DFT results

ZrTiO4 (zirconium titanate) (space group Cmmm) was studied in LDA, where its lattice constant a equals 6.589 Å, its lattice constant b equals 6.650 Å, its lattice constant c equals 3.085 Å, its density equals 4.989 g/cm³, its mean distance to the nearest neighbour equals 1.969 Å and its shortest distance from Zr to its first shell of neighbours equals 2.056 Å. Measurements on ZrTiO4 (orthorhombic, Pbcn) find a density of 5.06 g/cm³.
Within GGA-PBE, LaCo3As3 (space group P63/mmc) is found to have a lattice constant a of 4.042 Å and a lattice constant c of 18.20 Å.
Within PBE+U, Cu7NiO8 (space group R-3m) is found to have a lattice constant a of 5.980 Å and a lattice constant c of 15.51 Å.
AuCuIn2Sn6 (space group C2) was studied in GGA-PBEsol, where its lattice constant a equals 6.486 Å, its lattice constant b equals 11.69 Å, its lattice constant c equals 6.289 Å, its density equals 8.377 g/cm³, its mean distance to the nearest neighbour equals 2.757 Å and its β of the conventional cell equals 91.71 °.
CuPt-ordered Ga2AsSb (space group R3m) (at 1.5 GPa) was studied in GGA-PBE, where its lattice constant a equals 4.202 Å, its lattice constant c equals 20.60 Å, its density equals 5.316 g/cm³, its mean distance to the nearest neighbour equals 2.527 Å, its shortest distance from Ga to its first shell of neighbours equals 2.478 Å and its longest distance from Ga to its first shell of neighbours equals 2.662 Å.
Within r²SCAN, W3Mo5N8 (space group P-3m1) (-3% biaxial strain in the (0001) plane) is found to have a lattice constant a of 2.765 Å, a lattice constant c of 23.34 Å, a density of 12.29 g/cm³, a mean distance to the nearest neighbour of 2.137 Å, a shortest distance from W to its first shell of neighbours of 2.107 Å and a longest distance from W to its first shell of neighbours of 2.199 Å.
HfTi2VO8 (space group P2) was studied in GGA-PBE, where its lattice constant a equals 5.422 Å, its lattice constant b equals 5.451 Å, its lattice constant c equals 5.621 Å, its density equals 5.146 g/cm³, its mean distance to the nearest neighbour equals 1.913 Å and its β of the conventional cell equals 118.3 °.
LiMg2Pt (space group Fm-3m) was studied in GGA-PBE, where its lattice constant a equals 6.424 Å, its density equals 6.279 g/cm³, its mean distance to the nearest neighbour equals 2.782 Å, its shortest distance from Li to its first shell of neighbours equals 2.782 Å and its longest distance from Li to its first shell of neighbours equals 2.782 Å.
Within GGA-PBEsol, Mg2ZnCdO4 (space group P-4m2) (under uniaxial strain of +2% in the [110] direction) is found to have a lattice constant a of 3.342 Å, a lattice constant c of 9.229 Å, a density of 4.679 g/cm³, a mean distance to the nearest neighbour of 2.007 Å, a shortest distance from O to its first shell of neighbours of 1.979 Å and a longest distance from O to its first shell of neighbours of 2.190 Å.
Within GGA-PBE, orthorhombic perovskite barium titanium oxide (-3% (010) biaxial strain) is found to have a lattice constant a of 3.863 Å, a lattice constant b of 5.888 Å, a lattice constant c of 5.684 Å, a density of 5.992 g/cm³, a mean distance to the nearest neighbour of 2.052 Å and a shortest distance from Ba to its first shell of neighbours of 2.715 Å. Experimentally, BaTiO3 (Amm2) has a = 3.99, b = 5.669, c = 5.682 Å (diffraction, on the paper's own axes). Experimentally, unstrained BaTiO3 (tetragonal, P4mm) has a density of 6.01 g/cm³ (single crystal).
Cu2V3NbO8 (space group R-3m) was studied in PBE+U, where its lattice constant a equals 6.098 Å and its lattice constant c equals 15.11 Å.
W4S5Se3 (space group Cm) (under uniaxial strain of -0.5% in the [001] direction) was studied in PBE+D3(BJ), where its lattice constant a equals 25.42 Å, its lattice constant b equals 3.203 Å, its lattice constant c equals 5.511 Å, its density equals 8.586 g/cm³, its mean distance to the nearest neighbour equals 2.437 Å and its shortest distance from W to its first shell of neighbours equals 2.395 Å.